trigonal CaCdPt5Zn5 (P3m1)
functional: WC
remark: doubtful: it includes the strain energy of another functional's geometry
ΔHf: -0.38 eV per atom

trigonal ZnSiN2 (P3m1)
functional: PBE
remark: without LO-TO splitting
highest-frequency Γ mode without LO–TO splitting: 986 cm-1

trigonal Ga5Al3Se8 (P3m1), (0001) in-plane biaxial strain of +1%
functional: r²SCAN+D3(BJ)
out-of-plane strain normal to (0001): -0.556 %

cubic ScGaO3 (Pm-3m)
functional: PBEsol
density of states within about 0.2 eV of the Fermi energy: 0.964 states/eV per atom
isotropic shear modulus μ (Hill approximation): 17.94 GPa
Young's modulus E in the Hill approximation: 51.26 GPa
second-order elastic constant C11: 231.2 GPa
second-order elastic constant C12: 64.80 GPa
second-order elastic constant C44: 1.16 GPa

Sr6SnPbO2 (P4/mmm), P4/mmm order with 67% unlike pairs
functional: PBE0
calculated E_gap: 0.53 eV

CsCl-type PdLi (Pm-3m), (001) in-plane biaxial strain of -1%
functional: PET-OMAD-S (machine-learned potential)
total energy per atom referenced to zero strain: 0.719 meV/atom
mean in-plane stress σ∥ (positive = tensile): -0.901 GPa

WNbRh3Al7 (P312)
functional: PBE
remark: doubtful
density of states within about 0.4 eV of the Fermi energy: 0.676 states/eV per atom

rhombohedral CdMnTe2 (R3m)
functional: PBEsol
remark: not the ground state
largest local magnetic moment (spin contribution): 4.323 μ_B

wurtzite GaAs (P63mc)
functional: SCAN
bulk modulus B0: 75 GPa
experimental value: GaAs (F-43m): bulk modulus = 74.66 GPa (298 K, isothermal)

trigonal SrCd2As2 (P-3m1), (0001) in-plane biaxial strain of +1.2%
functional: r²SCAN+D3(BJ)
calculated E_gap: 0.72 eV

hexagonal InS (P63/mmc), P = 2 GPa
functional: PET-OMat-S+D3(BJ) (machine-learned potential)
average volume per atom: 24.9 Å³/atom
experimental value: InS (Pnnm) at ambient pressure: volume = 23.29 Å³/atom (diffraction)

β-Ge3N4 (P63/m), +0.5% biaxial strain in the (0001) plane
functional: PBEsol
out-of-plane strain normal to (0001): -0.225 %